Computed values

Calculations on Ca2PbTiO6 (space group P21/c) with r²SCAN yield a formation energy per atom of -2.67 eV per atom.

With r²SCAN, we obtain for ScZrTiOs2Ir (space group P4mm) a formation energy per atom of -0.77 eV per atom.

With GGA-PBEsol, we obtain for Zr6Ge2B (space group P-62m) a formation energy per atom of -0.67 eV per atom.

Calculations on TeO3 (space group Pnnm) with r2SCAN+rVV10 yield a formation energy per atom of -0.97 eV per atom. Measurements on TeO3 (R-3c) find a formation enthalpy of -348 kJ/mol (298 K).

Calculations on ordered ZnTe0.125Se0.875 (space group F-43m) with r²SCAN yield a formation energy per atom of -0.80 eV per atom.

With r2SCAN+rVV10, we obtain for Sc5Hf6B10C6 (space group P-3m1) a formation energy per atom of -0.96 eV per atom.

Calculations on Ti4Tc2O (space group Fd-3m) with r²SCAN yield a formation energy per atom of -1.05 eV per atom.

With r2SCAN+rVV10, we obtain for Al2Si8C9O (space group Cm) a formation energy per atom of -0.50 eV per atom.

Calculations on Zr3BeB5 (space group Amm2) with r²SCAN yield a formation energy per atom of -0.93 eV per atom.

With r²SCAN, we obtain for Bi3Re2O9 (space group C2/m) a formation energy per atom of -1.34 eV per atom.

With r²SCAN, we obtain for YHf7TaAl3 (space group P4mm) a formation energy per atom of -0.17 eV per atom.

Calculations on ordered Hf0.25Ti0.75N (space group Cmmm) with r²SCAN yield a formation energy per atom of -1.91 eV per atom.

Calculations on Sc4Cu2O (space group I4/mmm) with r²SCAN yield a formation energy per atom of -0.99 eV per atom.

With r²SCAN, we obtain for TaMoC2 (space group P4/mmm) a formation energy per atom of -0.26 eV per atom.

With r²SCAN, we obtain for Ti9Re7Ni2 (space group Cmmm) a formation energy per atom of -0.45 eV per atom.

Calculations on MoAl3 (space group Immm) (non-spin-polarized) with r²SCAN yield a formation energy per atom of -0.29 eV per atom.

Calculations on ordered Sn0.875Ge0.125O2 (space group Immm) with r²SCAN yield a formation energy per atom of -1.84 eV per atom.

Calculations on Al13Ti3O21 (space group P-3) with r²SCAN yield a formation energy per atom of -3.11 eV per atom.

With r²SCAN, we obtain for Ti6SnN3 (space group P63/mmc) a formation energy per atom of -1.26 eV per atom.

Calculations on Nb5GaSn3 (space group P63/mcm) with r²SCAN yield a formation energy per atom of -0.26 eV per atom.

Calculations on Nb3SiTe6 (space group Pnma) with r2SCAN+rVV10 yield a formation energy per atom of -0.56 eV per atom.

With r²SCAN, we obtain for Y3MgWRh4 (space group I4mm) a formation energy per atom of -0.47 eV per atom.

With r²SCAN, we obtain for HfTi4C5 (space group I4/mmm) a formation energy per atom of -0.96 eV per atom.

With r²SCAN, we obtain for Hf2B3 (space group Cmcm) a formation energy per atom of -0.96 eV per atom.

Calculations on L12 Ti3Al with GGA-PBEsol yield a formation energy per atom of -0.26 eV per atom. In the lab, Ti3Al (P63/mmc) shows a formation enthalpy of -96 kJ/mol, or -0.25 eV/atom.

Calculations on Ti6SnC3 (space group P63/mmc) with r²SCAN yield a formation energy per atom of -0.74 eV per atom.

Calculations on Ba2PbTiO6 (space group Fm-3m) with r²SCAN yield a formation energy per atom of -2.66 eV per atom.

With r²SCAN, we obtain for Al5WO9 (space group P-3) a formation energy per atom of -3.02 eV per atom.

With r²SCAN, we obtain for Ho4Pt9Al24 (space group P-1) a formation energy per atom of -0.99 eV per atom.

Calculations on Ta3Re3Si2B (space group P-62m) with r²SCAN yield a formation energy per atom of -0.61 eV per atom.

With r²SCAN, we obtain for Zr2AlB2 (space group P-6m2) a formation energy per atom of -0.77 eV per atom.

With r²SCAN, we obtain for Ti3MoN (space group Pm-3m) a formation energy per atom of -0.79 eV per atom.